Within r²SCAN+SOC, BaAg2Sn2 (I4/mmm) is found to have a computed VBM–CBM gap of 0.0 eV. alpha-PbO2-type MgF2 was studied in HSE06 hybrid DFT, where its computed VBM–CBM gap equals 9.6 eV. When MgF2 (P42/mnm) is measured, the band gap is 12.4 eV (reflectance). Within HSE06 hybrid DFT, K2Na2HgAs2 (R-3m, rhombohedral) is found to have a computed VBM–CBM gap of 1.3 eV. The (100) surface of BaPt2GeBi (P21/m) (9.5 Å film) was studied in HSE12, where its computed VBM–CBM gap equals 0.0 eV. Within MS1, the (100) surface of GeSc2Te4 (I-4m2) (14.6 Å film) is found to have a computed VBM–CBM gap of 0.7 eV. Within BEEF-vdW, the ZrIrNiAl (110) surface (F-43m, cubic) (6.6 Å film) is found to have a computed VBM–CBM gap of 0.0 eV. Within HSE06 hybrid DFT, the CsBeF3 (100) surface (P212121, orthorhombic) (4.8 Å film) is found to have a computed VBM–CBM gap of 8.3 eV. Within HSE06 hybrid DFT, the Ba2PdSn6 (10-10) surface (P-3m1, trigonal) (17.8 Å film) is found to have a computed VBM–CBM gap of 0.0 eV. Within r²SCAN+SOC, IrTe5 (C2/m) is found to have a computed VBM–CBM gap of 0.0 eV. the ZrCuGa (100) surface (Pnma, orthorhombic) (9.7 Å film) was studied in HISS, where its computed VBM–CBM gap equals 0.0 eV. the V5Cr (10-10) surface (P63/mmc, hexagonal) (4.3 Å film) was studied in HSE06 hybrid DFT, where its computed VBM–CBM gap equals 0.0 eV. BeZn3Te4 (P-43m, cubic) was studied in HSE06 hybrid DFT, where its computed VBM–CBM gap equals 2.7 eV.